First-principles data

## YSc2In2N5 (space group R3m)
DFT-PBE results
lattice constant a: 3.314 Å
lattice constant c: 40.12 Å

## ordered GaTe0.5Se0.25S0.25 (space group P3m1)
PBE+D3(BJ) results
lattice constant a: 3.900 Å
lattice constant c: 32.16 Å

## MgZnGeS4 (space group Imma)
DFT-r2SCAN results
lattice constant a: 7.308 Å
lattice constant b: 7.329 Å
lattice constant c: 10.26 Å
density: 3.513 g/cm³
mean distance to the nearest neighbour: 2.413 Å
mean distance from Ge to its 6 nearest neighbours: 2.441 Å

## Cu2InAl3 (space group Fmm2)
DFT-PBEsol results
lattice constant a: 4.963 Å
lattice constant b: 8.764 Å
lattice constant c: 8.667 Å
density: 5.689 g/cm³
mean distance to the nearest neighbour: 2.566 Å
shortest distance between two atoms: 2.481 Å

## ordered BiSbS1.5Te1.5 (space group Cm)
PBE+D3(BJ) results
lattice constant a: 7.164 Å
lattice constant b: 4.135 Å
lattice constant c: 19.21 Å
density: 6.710 g/cm³
mean distance to the nearest neighbour: 2.909 Å
mean distance from S to its 3 nearest neighbours: 2.870 Å

## CaC2-type LaC2
DFT-PBEsol results
lattice constant a: 3.889 Å
lattice constant c: 6.529 Å
density: 5.480 g/cm³
mean distance to the nearest neighbour: 1.736 Å
shortest distance between two atoms: 1.296 Å
expt.: a = 3.92, c = 6.56 Å (CaC2 type, tetragonal), density 5.29 g/cm³ (tetragonal, 298 K)

## ordered Mg0.5Zn0.5O (space group R-3m)
DFT-PBE results
lattice constant a: 3.039 Å
lattice constant c: 14.80 Å
density: 5.122 g/cm³
mean distance to the nearest neighbour: 2.134 Å
shortest distance between two atoms: 2.123 Å

## magnesium indium aluminum oxide (MgInAlO4) (space group R3m), Zn_Al, 1 out of 4
DFT-PBEsol results
lattice constant a: 3.314 Å
lattice constant c: 25.08 Å
mean distance from the doped site to its 5 nearest neighbours: 1.997 Å
change in volume per atom: 1.412 %

## 4Hb-TaSe2 (space group P63/mmc), I substituting for Se (site 1 of 2), 1 in 24
PBE+D3(BJ) results
lattice constant a: 3.447 Å
lattice constant c: 24.75 Å
mean distance from the doped site to its 3 nearest neighbours: 2.884 Å
change in volume per atom: 1.772 %

## indium gallium arsenide (In2GaAs3) (space group Imm2), Si_As (next to 2 Ga and 2 In), 1 out of 15
DFT-r2SCAN results
lattice constant a: 4.190 Å
lattice constant b: 12.62 Å
lattice constant c: 5.987 Å
mean distance from the doped site to its 4 nearest neighbours: 2.497 Å
change in volume per atom: -0.260 %

## ordered Ge0.125Si0.875 (space group R3m), P_Si (site 6 of 7), 1 out of 28
DFT-PBE results
lattice constant a: 3.888 Å
lattice constant c: 37.84 Å
mean distance from the doped site to its 4 nearest neighbours: 2.370 Å
change in volume per atom: -0.740 %

## zirconium nitride (ZrN) (space group P63/mmc), P_N, with 12.5% phosphorus
DFT-PBE results
lattice constant a: 3.270 Å
lattice constant c: 5.812 Å
mean distance from the doped site to its 6 nearest neighbours: 2.479 Å
change in volume per atom: 6.655 %

## wolframite-type MnMoO4 (space group P2/c)
DFT-PBE results
remark: not the ground state
lattice constant a: 4.763 Å
lattice constant b: 5.800 Å
lattice constant c: 4.975 Å
density: 5.192 g/cm³
mean distance to the nearest neighbour: 1.884 Å
β of the conventional cell: 90.72 °
expt.: MnMoO4 (α, C2/m): density 4.02 g/cm³

## lithium strontium niobium oxide (Li2SrNb2O7) (space group Cmcm)
DFT-PBEsol results
lattice constant a: 17.96 Å
lattice constant b: 5.584 Å
lattice constant c: 5.571 Å
density: 4.747 g/cm³
mean distance to the nearest neighbour: 2.001 Å
mean distance from Sr to its 12 nearest neighbours: 2.757 Å
expt.: a = 18.007, b = 5.598, c = 5.592 Å (diffraction, on the paper's own axes)

## iridium nickel silicide (IrNiSi2) (space group Pmc21)
DFT-PBE results
lattice constant a: 3.300 Å
lattice constant b: 5.978 Å
lattice constant c: 5.432 Å
density: 9.516 g/cm³
mean distance to the nearest neighbour: 2.345 Å
shortest distance between two atoms: 2.320 Å

## CoNiGeSi (space group Pmc21)
DFT-PBE results
lattice constant a: 3.264 Å
lattice constant b: 5.907 Å
lattice constant c: 5.286 Å
density: 7.115 g/cm³
mean distance to the nearest neighbour: 2.308 Å
shortest distance between two atoms: 2.293 Å

## NbWC2 (space group P-6m2)
DFT-r2SCAN results
lattice constant a: 3.116 Å
lattice constant c: 10.47 Å

## ordered Ga0.25Al0.75Sb (space group Pm)
DFT-r2SCAN results
lattice constant a: 7.171 Å
lattice constant b: 4.353 Å
lattice constant c: 7.530 Å
density: 4.505 g/cm³
mean distance to the nearest neighbour: 2.667 Å
β of the conventional cell: 90.01 °

## Al3As2Sb (space group Imm2)
DFT-PBE results
lattice constant a: 4.171 Å
lattice constant b: 12.50 Å
lattice constant c: 5.889 Å
density: 3.812 g/cm³
mean distance to the nearest neighbour: 2.515 Å
shortest distance between two atoms: 2.488 Å

## ZrAl3-type MgPd3, Cd_Pd (site 1 of 3), with 8.33% cadmium
DFT-r2SCAN results
lattice constant a: 4.055 Å
lattice constant c: 15.09 Å
mean distance from the doped site to its 12 nearest neighbours: 2.807 Å
change in volume per atom: 1.960 %

## indium gallium phosphide (In2GaP3) (space group P3m1), Sn_In (site 2 of 2), 1 out of 8
DFT (LDA) results
lattice constant a: 4.036 Å
lattice constant c: 9.883 Å
mean distance from the doped site to its 4 nearest neighbours: 2.516 Å
change in volume per atom: 0.740 %

## 2H-TaS2
PBE+D3(BJ) results
lattice constant a: 3.301 Å
lattice constant c: 12.02 Å
density: 7.173 g/cm³
mean distance to the nearest neighbour: 2.468 Å
mean spacing of the layers: 6.011 Å
expt.: a = 3.316 Å (2H (C27)), density 6.86 g/cm³ (hexagonal)

## ordered Hf0.25Zr0.75Si2 (space group C222), W_Zr (next to 10 Si and 4 Zr), with 11.1% tungsten
DFT-PBE results
lattice constant a: 5.059 Å
lattice constant b: 8.927 Å
lattice constant c: 8.624 Å
mean distance from the doped site to its 14 nearest neighbours: 2.933 Å
change in volume per atom: -1.899 %

## G-phase MnAl12, Si_Al, 1 out of 24
DFT-r2SCAN results
lattice constant a: 7.394 Å
mean distance from the doped site to its 11 nearest neighbours: 2.737 Å
change in volume per atom: -0.581 %